Computed values

ordered MgTe0.5S0.5 (space group I-42d, no. 122)
functional: Boltzmann equation in r2SCAN+rVV10
relative coherence contribution to the lattice thermal conductivity at 300 K (BTE, r2SCAN): 1.38 %
highest-to-lowest directional ratio of lattice thermal conductivity κl at 300 K obtained by solving the BTE with r2SCAN force constants: 1.04
r2SCAN BTE phonon thermal conductivity κph in the direction of poorest heat conduction at 300 K: 8.22 W/(m K)
mean relative phonon linewidth at 300 K (BTE, r2SCAN): 0.85 %
isotropically averaged lattice contribution to the thermal conductivity at 300 K (vdW-corrected r2SCAN): 8.45 W/(m K)

wurtsalt ZnZrN2 (space group P3m1)
functional: Boltzmann equation in r2SCAN
relative coherence contribution to the lattice thermal conductivity at 300 K (BTE, r2SCAN): 3.00 %
highest-to-lowest directional ratio of lattice thermal conductivity κl at 300 K obtained by solving the BTE with r2SCAN force constants: 1.12
r2SCAN BTE phonon thermal conductivity κph in the direction of poorest heat conduction at 300 K: 7.39 W/(m K)
mean relative phonon linewidth at 300 K (BTE, r2SCAN): 3.40 %
lattice thermal conductivity (κxx + κyy + κzz)/3 at 300 K (r2SCAN, BTE): 7.96 W/(m K)
r2SCAN orientationally averaged lattice thermal conductivity κ_lat for 20 nm grains at 300 K: 3.93 W/(m K)

barium trisulfide (space group P-42_1m, no. 113)
functional: Boltzmann equation in r2SCAN
relative coherence contribution to the lattice thermal conductivity at 300 K (BTE, r2SCAN): 4.82 %
r2SCAN anisotropy ratio (max/min) of the lattice thermal conductivity κL at 300 K: 1.09
lowest directional κL at 300 K (r2SCAN): 1.68 W/(m K)
mean relative phonon linewidth at 300 K (r2SCAN): 3.6 %
lattice thermal conductivity (κxx + κyy + κzz)/3 at 300 K (r2SCAN, BTE): 1.78 W/(m K)

GdBiO3 (space group R-3)
functional: Boltzmann equation in r2SCAN
relative coherence contribution to the lattice thermal conductivity at 300 K (BTE, r2SCAN): 14.71 %
mean relative phonon linewidth at 300 K (r2SCAN): 4.5 %

AgZnGaTe3 (space group Cm)
functional: Boltzmann equation in r2SCAN+rVV10
relative coherence contribution to the lattice thermal conductivity at 300 K (BTE, r2SCAN): 2.15 %
highest-to-lowest directional ratio of lattice thermal conductivity κl at 300 K obtained by solving the BTE with r2SCAN force constants: 1.36
r2SCAN BTE phonon thermal conductivity κph in the direction of poorest heat conduction at 300 K: 2.55 W/(m K)
mean relative phonon linewidth at 300 K (BTE, r2SCAN): 2.18 %
isotropically averaged lattice contribution to the thermal conductivity at 300 K (vdW-corrected r2SCAN): 2.94 W/(m K)

TaSbO4 (space group P-1, no. 2)
functional: Boltzmann equation in r2SCAN
relative coherence contribution to the lattice thermal conductivity at 300 K (BTE, r2SCAN): 30.81 %
highest-to-lowest directional ratio of lattice thermal conductivity κl at 300 K obtained by solving the BTE with r2SCAN force constants: 1.27
lowest directional κL at 300 K (r2SCAN): 1.78 W/(m K)
mean relative phonon linewidth at 300 K (BTE, r2SCAN): 4.67 %
lattice thermal conductivity (κxx + κyy + κzz)/3 at 300 K (r2SCAN, BTE): 2.04 W/(m K)

RhBiS (space group P2_13, no. 198)
functional: Boltzmann equation in r2SCAN+rVV10
relative coherence contribution to the lattice thermal conductivity at 300 K (BTE, r2SCAN): 0.23 %
highest-to-lowest directional ratio of lattice thermal conductivity κl at 300 K obtained by solving the BTE with r2SCAN force constants: 1.00
r2SCAN BTE phonon thermal conductivity κph in the direction of poorest heat conduction at 300 K: 29.06 W/(m K)
mean relative phonon linewidth at 300 K (BTE, r2SCAN): 0.49 %
lattice thermal conductivity (κxx + κyy + κzz)/3 at 300 K (r2SCAN, BTE): 29.06 W/(m K)

2H-tin disulfide (space group P-3m1, no. 164)
functional: Boltzmann equation in r2SCAN+rVV10
relative coherence contribution to the lattice thermal conductivity at 300 K (BTE, r2SCAN): 0.75 %
r2SCAN+rVV10 anisotropy ratio (max/min) of the lattice thermal conductivity at 300 K: 6.92
r2SCAN BTE phonon thermal conductivity κph in the direction of poorest heat conduction at 300 K: 2.34 W/(m K)
r2SCAN+vdW average phonon linewidth-to-frequency ratio at 300 K: 1.9 %
lattice thermal conductivity (κxx + κyy + κzz)/3 at 300 K (r2SCAN, BTE): 11.57 W/(m K)
measured: SnS2 (P-3m1): thermal conductivity 3.45 W/(m K) (nanostructure, 16 nm, in the basal plane, 295 K, microfabricated thermoelectric measurement platform)

ullmannite-type IrBiTe
functional: Boltzmann equation in r2SCAN
relative coherence contribution to the lattice thermal conductivity at 300 K (BTE, r2SCAN): 0.49 %
highest-to-lowest directional ratio of lattice thermal conductivity κl at 300 K obtained by solving the BTE with r2SCAN force constants: 1.00
r2SCAN BTE phonon thermal conductivity κph in the direction of poorest heat conduction at 300 K: 12.17 W/(m K)
mean relative phonon linewidth at 300 K (BTE, r2SCAN): 0.27 %
lattice thermal conductivity (κxx + κyy + κzz)/3 at 300 K (r2SCAN, BTE): 12.17 W/(m K)

Sn3BaS4 (space group Pm, no. 6)
functional: Boltzmann equation in r2SCAN+rVV10
relative coherence contribution to the lattice thermal conductivity at 300 K (BTE, r2SCAN): 13.69 %
highest-to-lowest directional ratio of lattice thermal conductivity κl at 300 K obtained by solving the BTE with r2SCAN force constants: 1.74
r2SCAN BTE phonon thermal conductivity κph in the direction of poorest heat conduction at 300 K: 0.90 W/(m K)
mean relative phonon linewidth at 300 K (BTE, r2SCAN): 5.37 %
lattice thermal conductivity (κxx + κyy + κzz)/3 at 300 K (r2SCAN, BTE): 1.16 W/(m K)

Al4C2SeS (space group I-4, no. 82)
functional: Boltzmann equation in r2SCAN
relative coherence contribution to the lattice thermal conductivity at 300 K (BTE, r2SCAN): 0.29 %
highest-to-lowest directional ratio of lattice thermal conductivity κl at 300 K obtained by solving the BTE with r2SCAN force constants: 1.07
r2SCAN BTE phonon thermal conductivity κph in the direction of poorest heat conduction at 300 K: 32.61 W/(m K)
mean relative phonon linewidth at 300 K (BTE, r2SCAN): 0.35 %
isotropic average of the lattice thermal conductivity at 300 K at the r2SCAN level: 33.4 W/(m K)

orthorhombic calcium bismuth tantalate
functional: Boltzmann equation in r2SCAN
relative coherence contribution to the lattice thermal conductivity at 300 K (BTE, r2SCAN): 41.07 %
highest-to-lowest directional ratio of lattice thermal conductivity κl at 300 K obtained by solving the BTE with r2SCAN force constants: 2.08
r2SCAN BTE phonon thermal conductivity κph in the direction of poorest heat conduction at 300 K: 0.88 W/(m K)
mean relative phonon linewidth at 300 K (BTE, r2SCAN): 4.49 %
lattice thermal conductivity (κxx + κyy + κzz)/3 at 300 K (r2SCAN, BTE): 1.51 W/(m K)

GdLiCl4 (space group I4_1/a, no. 88)
functional: Boltzmann equation in r2SCAN+rVV10
relative coherence contribution to the lattice thermal conductivity at 300 K (BTE, r2SCAN): 15.08 %
mean relative phonon linewidth at 300 K (BTE, r2SCAN): 4.24 %

Al2GeTe (space group I-42d, no. 122)
functional: Boltzmann equation in r2SCAN+rVV10
relative coherence contribution to the lattice thermal conductivity at 300 K (BTE, r2SCAN): 0.67 %
highest-to-lowest directional ratio of lattice thermal conductivity κl at 300 K obtained by solving the BTE with r2SCAN force constants: 1.08
r2SCAN BTE phonon thermal conductivity κph in the direction of poorest heat conduction at 300 K: 21.66 W/(m K)
mean relative phonon linewidth at 300 K (BTE, r2SCAN): 0.73 %
isotropically averaged lattice contribution to the thermal conductivity at 300 K (vdW-corrected r2SCAN): 22.8 W/(m K)

CdCu2GeTe3S (space group Cm, no. 8)
functional: Boltzmann equation in r2SCAN
relative coherence contribution to the lattice thermal conductivity at 300 K (BTE, r2SCAN): 1.75 %
highest-to-lowest directional ratio of lattice thermal conductivity κl at 300 K obtained by solving the BTE with r2SCAN force constants: 1.26
r2SCAN BTE phonon thermal conductivity κph in the direction of poorest heat conduction at 300 K: 3.34 W/(m K)
mean relative phonon linewidth at 300 K (BTE, r2SCAN): 2.03 %
isotropic average of the lattice thermal conductivity at 300 K at the r2SCAN level: 3.82 W/(m K)

SrTe2 (space group I4/mcm)
functional: Boltzmann equation in r2SCAN
relative coherence contribution to the lattice thermal conductivity at 300 K (BTE, r2SCAN): 5.67 %
highest-to-lowest directional ratio of lattice thermal conductivity κl at 300 K obtained by solving the BTE with r2SCAN force constants: 1.19
r2SCAN BTE phonon thermal conductivity κph in the direction of poorest heat conduction at 300 K: 1.49 W/(m K)
mean relative phonon linewidth at 300 K (BTE, r2SCAN): 2.54 %
isotropic average of the lattice thermal conductivity at 300 K at the r2SCAN level: 1.7 W/(m K)

perovskite calcium hafnate
functional: Boltzmann equation in r2SCAN
relative coherence contribution to the lattice thermal conductivity at 300 K (BTE, r2SCAN): 10.15 %
highest-to-lowest directional ratio of lattice thermal conductivity κl at 300 K obtained by solving the BTE with r2SCAN force constants: 1.18
r2SCAN BTE phonon thermal conductivity κph in the direction of poorest heat conduction at 300 K: 4.45 W/(m K)
mean relative phonon linewidth at 300 K (BTE, r2SCAN): 2.35 %
lattice thermal conductivity (κxx + κyy + κzz)/3 at 300 K (r2SCAN, BTE): 4.91 W/(m K)
r2SCAN orientationally averaged lattice thermal conductivity κ_lat for 20 nm grains at 300 K: 2.52 W/(m K)

Mg2Rb2S3 (space group C2/m, no. 12)
functional: Boltzmann equation in r2SCAN
relative coherence contribution to the lattice thermal conductivity at 300 K (BTE, r2SCAN): 8.17 %
highest-to-lowest directional ratio of lattice thermal conductivity κl at 300 K obtained by solving the BTE with r2SCAN force constants: 3.06
r2SCAN BTE phonon thermal conductivity κph in the direction of poorest heat conduction at 300 K: 0.74 W/(m K)
mean relative phonon linewidth at 300 K (BTE, r2SCAN): 3.93 %
lattice thermal conductivity (κxx + κyy + κzz)/3 at 300 K (r2SCAN, BTE): 1.47 W/(m K)

chalcopyrite BeSnAs2 (space group I-42d)
functional: Boltzmann equation in r2SCAN+rVV10
relative coherence contribution to the lattice thermal conductivity at 300 K (BTE, r2SCAN): 0.46 %
highest-to-lowest directional ratio of lattice thermal conductivity κl at 300 K obtained by solving the BTE with r2SCAN force constants: 1.14
r2SCAN BTE phonon thermal conductivity κph in the direction of poorest heat conduction at 300 K: 23.02 W/(m K)
mean relative phonon linewidth at 300 K (BTE, r2SCAN): 0.28 %
isotropically averaged lattice contribution to the thermal conductivity at 300 K (vdW-corrected r2SCAN): 25.2 W/(m K)

bismuth sulfide (space group Pnma, no. 62)
functional: Boltzmann equation in r2SCAN+rVV10
relative coherence contribution to the lattice thermal conductivity at 300 K (BTE, r2SCAN): 17.35 %
mean relative phonon linewidth at 300 K (BTE, r2SCAN): 4.20 %
lattice thermal conductivity (κxx + κyy + κzz)/3 at 300 K (r2SCAN, BTE): 1.38 W/(m K)
measured: thermal conductivity 2 W/(m K)

barium tetragermanate (space group P321, no. 150)
functional: Boltzmann equation in r2SCAN
relative coherence contribution to the lattice thermal conductivity at 300 K (BTE, r2SCAN): 15.35 %
mean relative phonon linewidth at 300 K (BTE, r2SCAN): 1.36 %

Pb2UO10P2 (space group P-1, no. 2)
functional: Boltzmann equation in r2SCAN
relative coherence contribution to the lattice thermal conductivity at 300 K (BTE, r2SCAN): 26.69 %
highest-to-lowest directional ratio of lattice thermal conductivity κl at 300 K obtained by solving the BTE with r2SCAN force constants: 1.49
r2SCAN BTE phonon thermal conductivity κph in the direction of poorest heat conduction at 300 K: 0.87 W/(m K)
mean relative phonon linewidth at 300 K (BTE, r2SCAN): 3.66 %
isotropic average of the lattice thermal conductivity at 300 K at the r2SCAN level: 1.05 W/(m K)

strontium indate (space group Pnma, no. 62)
functional: Boltzmann equation in r2SCAN
relative coherence contribution to the lattice thermal conductivity at 300 K (BTE, r2SCAN): 6.04 %
r2SCAN anisotropy ratio (max/min) of the lattice thermal conductivity κL at 300 K: 2.03
lowest directional κL at 300 K (r2SCAN): 5.18 W/(m K)
mean relative phonon linewidth at 300 K (r2SCAN): 2.0 %
lattice thermal conductivity (κxx + κyy + κzz)/3 at 300 K (r2SCAN, BTE): 7.11 W/(m K)

BeAl2SiN4 (space group I-42m)
functional: Boltzmann equation in r2SCAN
relative coherence contribution to the lattice thermal conductivity at 300 K (BTE, r2SCAN): 0.29 %
highest-to-lowest directional ratio of lattice thermal conductivity κl at 300 K obtained by solving the BTE with r2SCAN force constants: 1.16
lowest directional κL at 300 K (r2SCAN): 102 W/(m K)
mean relative phonon linewidth at 300 K (BTE, r2SCAN): 0.25 %
lattice thermal conductivity (κxx + κyy + κzz)/3 at 300 K (r2SCAN, BTE): 107.46 W/(m K)

Ga2CuAsTe2 (space group I-4m2, no. 119)
functional: Boltzmann equation in r2SCAN
relative coherence contribution to the lattice thermal conductivity at 300 K (BTE, r2SCAN): 0.50 %
highest-to-lowest directional ratio of lattice thermal conductivity κl at 300 K obtained by solving the BTE with r2SCAN force constants: 1.68
r2SCAN BTE phonon thermal conductivity κph in the direction of poorest heat conduction at 300 K: 9.12 W/(m K)
mean relative phonon linewidth at 300 K (r2SCAN): 0.7 %
lattice thermal conductivity (κxx + κyy + κzz)/3 at 300 K (r2SCAN, BTE): 13.26 W/(m K)

AuLuO2 (space group R-3m, no. 166)
functional: Boltzmann equation in r2SCAN
relative coherence contribution to the lattice thermal conductivity at 300 K (BTE, r2SCAN): 1.39 %
highest-to-lowest directional ratio of lattice thermal conductivity κl at 300 K obtained by solving the BTE with r2SCAN force constants: 1.25
r2SCAN BTE phonon thermal conductivity κph in the direction of poorest heat conduction at 300 K: 7.08 W/(m K)
mean relative phonon linewidth at 300 K (BTE, r2SCAN): 2.75 %
isotropic average of the lattice thermal conductivity at 300 K at the r2SCAN level: 8.3 W/(m K)

ordered Mg0.25Cd0.75Se (space group I-42m, no. 121)
functional: Boltzmann equation in r2SCAN+rVV10
relative coherence contribution to the lattice thermal conductivity at 300 K (BTE, r2SCAN): 2.26 %
highest-to-lowest directional ratio of lattice thermal conductivity κl at 300 K obtained by solving the BTE with r2SCAN force constants: 1.05
r2SCAN BTE phonon thermal conductivity κph in the direction of poorest heat conduction at 300 K: 4.28 W/(m K)
mean relative phonon linewidth at 300 K (BTE, r2SCAN): 1.95 %
lattice thermal conductivity (κxx + κyy + κzz)/3 at 300 K (r2SCAN, BTE): 4.42 W/(m K)

Ga4GeSb2Te (space group I-42m)
functional: Boltzmann equation in r2SCAN
relative coherence contribution to the lattice thermal conductivity at 300 K (BTE, r2SCAN): 0.77 %
r2SCAN anisotropy ratio (max/min) of the lattice thermal conductivity κL at 300 K: 1.08
lowest directional κL at 300 K (r2SCAN): 12.35 W/(m K)
mean relative phonon linewidth at 300 K (r2SCAN): 0.7 %
lattice thermal conductivity (κxx + κyy + κzz)/3 at 300 K (r2SCAN, BTE): 12.99 W/(m K)

CaTeO3 (space group R-3)
functional: Boltzmann equation in r2SCAN
relative coherence contribution to the lattice thermal conductivity at 300 K (BTE, r2SCAN): 22.45 %
highest-to-lowest directional ratio of lattice thermal conductivity κl at 300 K obtained by solving the BTE with r2SCAN force constants: 1.17
r2SCAN BTE phonon thermal conductivity κph in the direction of poorest heat conduction at 300 K: 1.72 W/(m K)
mean relative phonon linewidth at 300 K (BTE, r2SCAN): 3.20 %
isotropic average of the lattice thermal conductivity at 300 K at the r2SCAN level: 1.82 W/(m K)

sinhalite (AlMgBO4)
functional: Boltzmann equation in r2SCAN
relative coherence contribution to the lattice thermal conductivity at 300 K (BTE, r2SCAN): 2.90 %
highest-to-lowest directional ratio of lattice thermal conductivity κl at 300 K obtained by solving the BTE with r2SCAN force constants: 1.98
lowest directional κL at 300 K (r2SCAN): 11.84 W/(m K)
mean relative phonon linewidth at 300 K (BTE, r2SCAN): 0.95 %
lattice thermal conductivity (κxx + κyy + κzz)/3 at 300 K (r2SCAN, BTE): 19.04 W/(m K)

Cu2ZnSiTe2S2 (space group C2)
functional: Boltzmann equation in r2SCAN
relative coherence contribution to the lattice thermal conductivity at 300 K (BTE, r2SCAN): 1.32 %
highest-to-lowest directional ratio of lattice thermal conductivity κl at 300 K obtained by solving the BTE with r2SCAN force constants: 1.05
r2SCAN BTE phonon thermal conductivity κph in the direction of poorest heat conduction at 300 K: 5.79 W/(m K)
mean relative phonon linewidth at 300 K (BTE, r2SCAN): 2.41 %
isotropic average of the lattice thermal conductivity at 300 K at the r2SCAN level: 5.93 W/(m K)

In4(P2S6)3 (space group P21/c)
functional: Boltzmann equation in r2SCAN+rVV10
relative coherence contribution to the lattice thermal conductivity at 300 K (BTE, r2SCAN): 8.37 %
mean relative phonon linewidth at 300 K (BTE, r2SCAN): 2.06 %
lattice thermal conductivity (κxx + κyy + κzz)/3 at 300 K (r2SCAN, BTE): 2.07 W/(m K)